Computed values

## wurtzite InAs [#186], (0001) plane strained biaxially by +2%
GFN1-xTB (tight binding) results
softest optical mode frequency at q = 0 (negative if unstable): 19.95 1/cm

## ottemannite Sn2S3 [Pnma], +2.25% shear strain between [010] and [001]
rev-vdW-DF2 results
calculated minimum direct band gap: 0.544 eV

## Ca1 P2 Zn2 [#164], (11-20) plane strained biaxially by -1.5%
PBE+D3 results
hole conductivity effective mass (directional harmonic mean): 0.231 m₀
energy relative to the unstrained structure: 4.097 meV per atom
⟨σ∥⟩ (tension positive): -2.428 GPa

## GeS, sheet
WC results
calculated band gap Eg: 1.66 eV

## Pt5 Ta3 W2 [#123], (001) plane strained biaxially by -0.75%
PET-OMAD-S (machine-learned potential) results
cell volume per atom: 15.3 Å³ per atom

## TaMoSe4, sheet, -2% uniaxial strain in its plane, at right angles to a shortest lattice vector
r²SCAN results
resulting in-plane strain in the transverse direction: 0.518 %

## Fe [#227]
PBE+rVV10L results
electronic DOS in a window of about ±0.2 eV centered on the Fermi energy: 0.994 states/eV per atom
spin polarization near the Fermi level: -38.08 %
maximum local spin moment: 2.897 Bohr magnetons
observed: Fe (γ (fcc), Fm-3m): ordered moment 0.7 μB (for Fe, approximate, metastable γ-Fe at low temperature)

## Pt1 S2 Se2 Sn1 [#156], under +3.38% shear between [11-20] and [0001]
PBE0@PBE results
calculated band gap Eg: 1.20 eV

## ordered InGa0.5Al0.5O3 [#8], (001) plane strained biaxially by -2%
PBEsol results
energy relative to the unstrained structure: 6.945 meV per atom
⟨σ∥⟩ (tension positive): -4.472 GPa

## tetragonal SrSnO3 [#140]
PBE+rVV10L results
remark: doubtful: it includes the strain energy of another functional's geometry
relative energy E_rel (reference: Pm-3m structure): -37.65 meV per atom

## La1 O6 Sc2 Y1 [#123]
r²SCAN results
cell volume per atom: 13.0 Å³ per atom

## As1 Nb1 O4 [#65]
PBE results
calculated minimum direct band gap: 0.508 eV

## MnTiO2Br2 [Pmm2], +1% uniaxial strain along [100]
rev-vdW-DF2 results
maximum local spin moment: 4.309 Bohr magnetons
energy relative to the unstrained structure: 0.643 meV per atom
uniaxial tensile stress (negative in compression): 1.193 GPa

## Fe1 Ni5 O6 [#12], (001) plane strained biaxially by +2%
PBEsol results
remark: not the ground state
electronic DOS in a window of about ±0.4 eV centered on the Fermi energy: 0.898 states/eV per atom
spin polarization near the Fermi level: -57.44 %
maximum local spin moment: 3.788 Bohr magnetons

## Au
WC results
cell volume per atom: 17.1 Å³ per atom
observed: volume 16.96 Å³/atom (diffraction)

## ordered W0.5Mo0.5SSe [#8], (100) plane strained biaxially by -1.5%
LDA results
hole conductivity effective mass (directional harmonic mean): 0.905 m₀

## Al2 Mn1 Pt4 Ru1 [#166]
PBEsol results
remark: doubtful
lattice parameter a: 4.286 Å
lattice parameter c: 21.82 Å
crystal density: 14.21 g cm⁻³
mean NN distance: 2.553 Å

## Li2 O1 [#224]
LDA results
softest optical mode frequency at q = 0 (negative if unstable): -115.3 1/cm

## GeSiO4 [Cm]
HSE06@PBE results
calculated band gap Eg: 6.01 eV

## Fe1 Mn1 Pd1 Pt1 [#65], (001) plane strained biaxially by +2%
PBEsol results
cell volume per atom: 14.2 Å³ per atom

## NiAuSn8 [C222]
PBE results
electronic DOS in a window of about ±0.2 eV centered on the Fermi energy: 0.382 states/eV per atom

## magnesiocoulsonite (MgV2O4)
PBEsol results
remark: not the ground state; doubtful
electronic DOS in a window of about ±0.4 eV centered on the Fermi energy: 0.638 states/eV per atom
spin polarization near the Fermi level: 87.67 %

## Au3 Cu1 Sn2 [#71]
PET-OMAD-S (machine-learned potential) results
softest optical mode frequency at q = 0 (negative if unstable): 20.25 1/cm

## Hf1 Nb2 Si6 [#21], lattice parameters set to Nb2VSi6 values
r²SCAN results
electronic DOS in a window of about ±0.2 eV centered on the Fermi energy: 0.204 states/eV per atom